Simulation summary

crystal & space group & case & functional & remark & result & experiment \\
\hline
Ir-Al compound IrAl5 & Pmmm & - & DFT-r2SCAN & - & ρ 6.077 g cm⁻³; average nearest-neighbor distance ⟨d_NN⟩ 2.661 angstrom; lattice parameter along the a axis 2.869 angstrom; b 3.795 angstrom; c 8.209 angstrom; mean Ir-site bond distance (CN = 12) 2.728 angstrom & - \\
W-Ni-Au compound WNi2Au & P4/mmm & - & DFT-r2SCAN & - & mean atomic volume 13.5 Å³ per atom & - \\
Li-Ag-Zn-In compound LiAgZnIn & F-43m & - & DFT-PBEsol & - & C44 50.12 GPa; Poisson's ratio (Voigt–Reuss–Hill average) 0.378 & - \\
Al3BAs4 & R3m & - & DFT-HSE06 & - & E_form -0.32 eV atom⁻¹ & - \\
Zr-Ta-Ag compound ZrTaAg & P4/nmm & - & DFT-PBEsol & - & ρ(300 K) 27.1 μΩ cm & - \\
Nb-Mo-Al compound Nb3Mo3Al2 & R32 & - & DFT-PBEsol & - & electronic DOS in a window of about ±0.2 eV centered on the Fermi energy 0.950 states/eV per atom & - \\
indium gallium phosphide (In2GaP3) & I-4m2 & ε_biax = -2.25% in the (001) plane & DD-r²SCANH & - & computed band gap E_g 1.72 eV & - \\
BTe & Fmm2 & - & DFT (LDA) & without LO-TO splitting & ω_max(Γ) 960 cm-1 & - \\
InSiS3 & C2/m & - & r²SCAN+D3(BJ) & - & E_form -0.73 eV atom⁻¹ & - \\
YAuO2 & P63/mmc & - & LDA+U & - & minimum optical phonon frequency ω_min at the Γ point (imaginary modes negative) 25.54 cm-1; mean clamped-ion dielectric constant 5.849; directionally averaged long-wavelength refractive index 2.418; birefringence (n_e − n_o) -0.167 & - \\
CaB2SiO6 & R-3 & - & DFT-PBEsol & - & static relative permittivity 8.9 & - \\
RaSrSTe & R3m & - & MS-B86bl & - & mean atomic volume 37.6 Å³ per atom & - \\
LaNi2AsN & Cmcm & - & r²SCAN+rVV10 & - & computed band gap E_g 0.00 eV & band gap 0 eV (metallic, no gap) \\
Na2Ga2SeTe3 & C2 & - & DFT-r2SCAN & - & direction-averaged hole mass m_h (harmonic mean) 0.456 m_0 & - \\
Zr2NiIn & P4/mmm & - & DFT-r2SCAN & doubtful & electronic DOS in a window of about ±0.2 eV centered on the Fermi energy 0.995 states/eV per atom & - \\
nickel aluminum germanide (NiAlGe) & F-43m & - & DFT-HSE06 & without LO-TO splitting & ω_max(Γ) 291 cm-1 & - \\